The I_Cl defect (site 2 of 3) in K2MnHgCl6 in P-1, No. 2 (substitution level 1/18) was studied in LC-ωPBE (remark: not the ground state), where its calculated largest energy gap near the Fermi level equals 7.527 eV, its calculated HOMO-LUMO energy gap ΔEHL equals 7.527 eV, its total spin moment per cell equals 15 μB and its highest spin moment of any atom equals 4.558 μB.

The As_Se defect (site 2 of 5) in TaSn4Se10 in P-3m1, No. 164 (substitution level 1/30) was studied in r2SCAN+D3(BJ), where its DOS near EF (about ±0.4 eV) equals 0.248 states/eV per atom.

Within r2SCAN, As substituting for Al in Cu2Sb-type MnAlGe in P4/nmm (1 in 8) is found to have a DOS near EF (about ±0.4 eV) of 0.435 states/eV per atom, a spin polarization near the Fermi level of 10.75 %, a total spin moment per cell of 21.75 μB and a highest spin moment of any atom of 3.034 μB.

Within r2SCAN, the Si_Ge defect in Cu2GeS3 in Imm2, No. 44 (substitution level 1/5) is found to have a substitution energy E_sub of -0.8 eV.

A neutral Pb-on-Ca antisite in Ca2PbI6 in P-31m (27-atom cell, from the pure elements) was studied in r2SCAN+rVV10, where its formation energy equals 3.3 eV.

YPd5Sn in P4/mmm, No. 123 was studied in HSE06, where its C33 equals 175.9 GPa, its C44 equals 65.31 GPa and its Poisson's ratio from the Hill-averaged bulk and shear moduli equals 0.335.

a NaBa2RuO6(110) slab in Fm-3m, No. 225 (8.7-Å-thick slab) was studied in HSE06, where its total magnetic moment per atom equals 0.1 μ_B/atom.

A two-dimensional structure of PtS2 in R-3m, No. 166 (3L) was studied in LDA, where its energy of cleavage equals 0.4 J m⁻².

Within TPSSh, Cd2SnPbPAs3 in P1 (remark: doubtful: it includes the strain energy of another functional's geometry) is found to have an energy relative to the composition-weighted average of Cd2Sn2PAs3 and Cd2Pb2PAs3 in their C2 forms of 0.577 meV/atom.

A sheet of Ag2TeCl6 in R-3 (1 layer) was studied in rev-vdW-DF2, where its conduction-band effective mass equals 0.95 m0.

Rh substituting for Cu in CuCNS in P63mc (5.56% Rh) was studied in r2SCAN, where its calculated largest energy gap near the Fermi level equals 1.217 eV and its calculated HOMO-LUMO energy gap ΔEHL equals 0.629 eV. In experiments on undoped CuCNS (P63mc), the band gap is 3.6 eV.

LiFeSn2O6 in C2/c, No. 15 was studied in PET-OMat-S (machine-learned potential) (remark: not the ground state), where its compression modulus equals 99 GPa.

Within PBEsol, the (100) surface of WCo3 in Pmmn (6.1 Å film) is found to have a work function of 5.1 eV.

Within vdW-DF3-opt2, CaLa2Zn in P4/mmm, No. 123 is found to have a DOS near EF (about ±0.4 eV) of 1.280 states/eV per atom.

The (101) surface of IrO2 in P42/mnm (12.9 Å film) was studied in HSE06, where its calculated Eg equals 0.0 eV. Measurements on bulk IrO2 (rutile, P42/mnm) find a band gap of 0 eV (metallic, no gap).

Co2AgAl in P3m1, No. 156 was studied in v2-sregTM, where its total magnetic moment per atom equals 0.8 μ_B/atom.

ScIn3Cr2O12 in Amm2, No. 38 was studied in LAK (remark: doubtful), where its hole effective mass (harmonic mean over directions) equals 1.469 m0.

Within PBEsol, a neutral Al vacancy (site 3 of 3) in AgAl6 in I4/mmm (35-atom cell, Ag-rich) is found to have a formation energy of 0.7 eV.

Within r2SCAN, the V_Hf⁰ defect in LaHfGe3 in P63/mmc, No. 194 (30-atom host supercell, chemical potentials taken from the elemental phases) is found to have a formation energy of 2.8 eV.

The Sc_Ag⁰ defect (next to 11 Ag and 1 Sc) in ScAg8 in I4/mmm, No. 139 (27-site supercell, μ_Ag at the Ag-rich limit) was studied in PBEsol, where its formation energy equals 0.1 eV.

Within HSE06, P substituting for Se (site 2 of 9) in a sheet of HfSn4SSe9 (1 in 18) (remark: doubtful) is found to have a work function of 6.2 eV.

BaAu3Si in R3m, No. 160 was studied in HSE03, where its DOS near EF (about ±0.2 eV) equals 0.281 states/eV per atom.

Within PBEsol, a Hf2CrN3(001) slab in I4/mmm, No. 139 (13.1-Å-thick slab) is found to have a total magnetic moment per atom of 0.4 μ_B/atom.

Within PBEsol, the (11-20) surface of BeHfSi in P63/mmc (5.5 Å film) is found to have a surface energy σ of 2.5 J m⁻².

The v_V⁰ defect in V3Mo3Sn2 in R32, No. 155 (32-atom host supercell, chemical potentials taken from the elemental phases) was studied in r2SCAN+SOC (remark: doubtful: it includes the strain energy of another functional's geometry), where its formation energy equals 2.6 eV.

Within HSE06, the Hg_Ag defect in AgTl2AsSe4 in P1, No. 1 (substitution level 1/4) is found to have a substitution energy E_sub of 1.1 eV.

The Au_Pt defect in CaLaPt4 in F-43m, No. 216 (substitution level 1/16) was studied in r2SCAN+rVV10, where its substitution energy E_sub equals 0.6 eV.

Within EAM (force field), CoNi2Cu2 in P-3m1, No. 164 is found to have a C44 of 49.85 GPa, a Poisson's ratio from the Hill-averaged bulk and shear moduli of 0.308, a longitudinal wave velocity of the polycrystalline aggregate of 5.147 km/s, an aggregate shear-wave velocity VS of 2.712 km/s and a Debye temperature derived from elastic moduli of 401.2 K.

Ta2MoO6 in P42/mnm, No. 136 was studied in HSE06, where its volume equals 12 Å^3/atom.

Within LDA, YSc6N7 in Immm, No. 71 (remark: doubtful: it includes the strain energy of another functional's geometry) is found to have a formation energy of -2.3 eV per atom.

Within r2SCAN+SOC, a MgTaIrZn(110) slab in F-43m, No. 216 (4.4-Å-thick slab) is found to have a work function of 4.1 eV.

a KNaPdSe2(110) slab in Cmc21, No. 36 (10.7-Å-thick slab) was studied in HSE06, where its ionisation energy equals 3.9 eV.